Experimentally, YAuGe (P63mc) has a volume of 20.52 Å³/atom (diffraction).
Q: What does HSE06 give for orthorhombic YAuGe (space group #36)?
A: The atomic volume is 21 A^3/atom.